1. CuPt3Sc3Ge2 (P31m), Sc-site Zr, 1 out of 9: r²SCAN DOS near E_F (about ±0.4 eV) 0.502 states/eV per atom
2. SnGaIr2Ba (P4/nmm), neutral Sn on the Ir site (4-fold site), supercell size: 30 atoms, reference: pure elements: HSE (remark: doubtful: it includes the strain energy of another functional's geometry) defect formation enthalpy ΔH_f 1.32 eV
3. LaRh6Se8 (R-3), neutral C interstitial, 30-atom cell, from the pure elements: optB88-vdW (remark: doubtful: it includes the strain energy of another functional's geometry) defect formation enthalpy ΔH_f 2.42 eV
4. Mg2Ir3Sb (P-3m1), (10-10) surface, 3.8 Å film: HISS (remark: doubtful: it includes the strain energy of another functional's geometry) E_surf 1.99 J/m²
5. Sr2Mg5In3 (P-4m2), neutral In-on-Mg antisite (site 4 of 4), 30-atom cell: r²SCAN avg. 1NN radial relaxation around the defect (+ outward, − inward) -0.041 Å, maximum host-atom displacement 0.138 Å
6. Ni2Ru3Mo (Amm2): PET-OMat-S (machine-learned potential) lowest zone-centre optic mode frequency (negative when imaginary) 109.1 cm⁻¹
7. InCuAgSc(1 1 0) (F-43m), film thickness 9.2 Å: HSE12 work function φ 4.13 eV
8. Zr6CO2 (P-31m), (10-10) surface, 19.5 Å film: HSE calculated VBM–CBM gap 0.00 eV
9. BiF3(0 0 1) (Cmcm), film thickness 10.9 Å: HISS+SOC calculated VBM–CBM gap 5.92 eV
10. CuPd14Pt (Amm2): EV93 DOS near E_F (about ±0.4 eV) 1.666 states/eV per atom
11. Ga2Hf(1 0 0) (Cmmm), film thickness 3.9 Å: r²SCAN DOS near E_F (about ±0.2 eV) 0.681 states/eV per atom
12. Si4C3Ge (Pm), neutral Si on the Ge site, 32-site supercell: GGA-PBEsol DOS near E_F (about ±0.4 eV) 0.134 states/eV per atom
13. Bi2Ag2Ba(1 0 0) (P4/nmm), film thickness 4.9 Å: r²SCAN+SOC ionization potential (IP) 3.47 eV
14. MgO2 (Pa-3), Mg-site Ba, 1 out of 16: GGA-PBEsol calculated largest energy gap near the Fermi level 3.363 eV, calculated electronic gap between occupied and empty levels 3.363 eV [experiment: MgO2 (Pa-3): optical gap 4.41 eV (nanostructure, UV-Vis absorption)]
15. Sc3In2AlN6 (Amm2): HSE calculated largest energy gap near the Fermi level 1.934 eV, calculated electronic gap between occupied and empty levels 1.934 eV
16. Ti6Na2O13 (C2/m), Na-site Cd, 1 out of 4: GGA-PBEsol (remark: doubtful) energy of substitution 3.09 eV
17. GeSeTe (P3m1), nanosheet, N = 4 layers: r²SCAN+D3(BJ) (remark: doubtful) work function φ 5.31 eV
18. SnTiSe4 (P2/c), nanosheet, N = 2 layers: HSE06+D3 calculated direct band gap 0.963 eV
19. PtRh3(1 0 0) (I4/mmm), film thickness 9.5 Å: GGA-PBEsol work function φ 5.33 eV
20. TaIr5 (Cmmm), (010) surface, 17.4 Å film: GGA-PBEsol work function φ 5.10 eV
21. Rh3W(1 0 0) (Pmmn), film thickness 10.8 Å: DFT-LDA calculated VBM–CBM gap 0.00 eV
22. In2AgMnSeS3 (Cm): GGA-PBEsol mean interatomic distance between selenium and its 4 nearest neighbouring atoms 2.601 Å, mean interatomic distance between sulfur and its 4 nearest neighbouring atoms 2.485 Å
23. Y4SiPTe2 (P2/m): HSE calculated VBM–CBM gap 0.00 eV
24. Zr3PdNiCuAl3 (P-6), neutral Pd-on-Al antisite, 27-atom cell: r²SCAN avg. 1NN radial relaxation around the defect (+ outward, − inward) 0.005 Å, maximum host-atom displacement 0.136 Å
25. AlHf6As2(10-10) (P-62m), film thickness 12.5 Å: r²SCAN E_surf 1.82 J/m²
26. AgAlSiTe4 (I-4), neutral Te-on-Ag antisite, 35-atom cell: r²SCAN total spin magnetic moment of the cell 1 Bohr magnetons, maximum local spin moment 0.347 Bohr magnetons
27. Si5C (Cmc21), neutral F interstitial, 60-site supercell: HSE DOS near E_F (about ±0.4 eV) 0.070 states/eV per atom
28. WTa2Ge6 (C222): rev-vdW-DF2 calculated VBM–CBM gap 0.00 eV
29. BiRu2O6 (P-31m), neutral O vacancy, 27-site supercell: HISS DOS near E_F (about ±0.4 eV) 0.242 states/eV per atom
30. In2Ga3P2Sb3 (Cm), (010) surface, 6.4 Å film: HISS+SOC calculated VBM–CBM gap 0.96 eV
31. Zn4Cd2MgS7 (Cm), neutral S vacancy (site 6 of 7), supercell size: 28 atoms, reference: pure elements: GGA-PBEsol defect formation enthalpy ΔH_f 2.87 eV
32. Rh2SrB2 (Fddd): PET-OMat-S (machine-learned potential) atomic volume 15.3 Å³/atom [experiment: volume 15.02 Å³/atom (diffraction)]